{"compound": "Cd4SeTe3", "space_group": "P3m1", "method": "TM", "E_f [eV per atom]": -0.37}
{"compound": "Pt₃SSe₂Te₃", "space_group": "P3m1", "method": "BEEF-vdW", "E_f [eV per atom]": -0.31}
{"compound": "KLaTi₂O₆", "space_group": "P4/mmm", "method": "revTPSS", "E_f [eV per atom]": -3.09}
{"compound": "hafnium ditelluride", "space_group": "P6₃mc", "method": "HSE06 hybrid DFT", "remark": "doubtful: it includes the strain energy of another functional's geometry", "E_f [eV per atom]": -1.00}
{"compound": "CeRu₄Sb₁₂", "space_group": "Im3̄", "method": "WC", "remark": "doubtful: it includes the strain energy of another functional's geometry", "E_f [eV per atom]": -0.35}
{"compound": "Rb₂Si₃Te₅", "space_group": "C2/m", "method": "HSE06 hybrid DFT", "E_f [eV per atom]": -0.31}
{"compound": "thallium hexachlorostannate", "space_group": "Fm3̄m", "method": "DFT (PBEsol)", "E_f [eV per atom]": -1.05}
{"compound": "nickel titanate", "space_group": "R32", "system": "R32 site ordering, fraction of unlike pairs = 88%", "method": "DFT (PBEsol)", "remark": "not the ground state", "E_f [eV per atom]": -2.14, "measured": "NiTiO3 (R-3): formation enthalpy = -1202 kJ/mol (298 K, Kubaschewski's thermochemical tables)"}
{"compound": "TaTiN", "space_group": "P4/nmm", "method": "MACE-MPA-0 (machine-learned potential)", "E_f [eV per atom]": -0.85}
{"compound": "In₃Ga₂AlP₆", "space_group": "Pm", "method": "r2SCAN meta-GGA", "E_f [eV per atom]": -0.46}
{"compound": "TlInSe", "space_group": "C2/m", "method": "DFT-LDA", "E_f [eV per atom]": -0.33}
{"compound": "Cd₃SbCl₃", "space_group": "Pm", "method": "vdW-DF3-opt2", "E_f [eV per atom]": -0.73}
{"compound": "TiSnPt2S8", "space_group": "P2/m", "method": "vdW-DF3-opt1", "E_f [eV per atom]": -0.74}
{"compound": "In₂AlP₂As", "space_group": "Cm", "method": "PET-MAD-S 1.6 (machine-learned potential)", "E_f [eV per atom]": -0.47}
{"compound": "CoPt₄Ni₃", "space_group": "I4/mmm", "method": "DFT (PBEsol)", "E_f [eV per atom]": -0.09}
{"compound": "scheelite-type lanthanum arsenate", "method": "MACE-MPA-0 (machine-learned potential)", "E_f [eV per atom]": -2.55, "measured": "LaAsO4 (P21/c): formation enthalpy = -1556.9 kJ/mol (298 K)"}
{"compound": "KBeP", "space_group": "P6₃/mmc", "method": "DFT-LDA", "E_f [eV per atom]": -0.48}
{"compound": "ZrVN2", "space_group": "P3m1", "method": "LAK", "remark": "doubtful: it includes the strain energy of another functional's geometry", "E_f [eV per atom]": -1.36}
{"compound": "Mn5Fe2Ni7", "space_group": "P4/mmm", "method": "PET-OMat-S (machine-learned potential)", "E_f [eV per atom]": -0.03}
{"compound": "Zn2HgSSe2", "space_group": "Cmc21", "method": "HSE06 hybrid DFT", "E_f [eV per atom]": -0.67}
{"compound": "VFe₂Ni₅", "space_group": "I4/mmm", "method": "SCAN+rVV10", "remark": "doubtful: it includes the strain energy of another functional's geometry", "E_f [eV per atom]": -0.14}
{"compound": "Ba4Ge2N4Br2ICl", "space_group": "P1", "method": "DFT-LDA", "remark": "doubtful: it includes the strain energy of another functional's geometry", "E_f [eV per atom]": -1.43}
{"compound": "Fe5Sn2Si", "space_group": "Cmmm", "method": "AM05", "remark": "not the ground state; doubtful: it includes the strain energy of another functional's geometry", "E_f [eV per atom]": -0.01}
{"compound": "Mn₃PtPd₂", "space_group": "P4/mmm", "method": "PET-OMat-S (machine-learned potential)", "remark": "not the ground state", "E_f [eV per atom]": -0.27}
{"compound": "In₃B₃PSb₅", "space_group": "Pmm2", "method": "r2SCAN meta-GGA", "remark": "doubtful: it includes the strain energy of another functional's geometry", "E_f [eV per atom]": 0.65}
{"compound": "TeSe", "space_group": "Fm3̄m", "method": "r2SCAN meta-GGA", "E_f [eV per atom]": 0.15}
{"compound": "ZrTiS₄", "space_group": "C2/m", "method": "r2SCAN meta-GGA", "E_f [eV per atom]": -1.51}
{"compound": "SiSb₂Te₄", "space_group": "R3̄m", "system": "R3̄m site ordering, fraction of unlike pairs = 20%", "method": "SCAN+rVV10", "remark": "doubtful: it includes the strain energy of another functional's geometry", "E_f [eV per atom]": 0.03}
{"compound": "P₄SO₇", "space_group": "P1̄", "method": "SevenNet-0+D3(BJ) (machine-learned potential)", "E_f [eV per atom]": -1.64}
{"compound": "Mg₅In", "space_group": "Amm2", "method": "WC", "remark": "doubtful: it includes the strain energy of another functional's geometry", "E_f [eV per atom]": -0.04}
{"compound": "Al8PAs3Sb4", "space_group": "C2", "method": "MACE-MPA-0 (machine-learned potential)", "E_f [eV per atom]": -0.32}
{"compound": "MnCo4In5", "space_group": "P4/mmm", "method": "optPBE-vdW", "remark": "doubtful: it includes the strain energy of another functional's geometry", "E_f [eV per atom]": 0.21}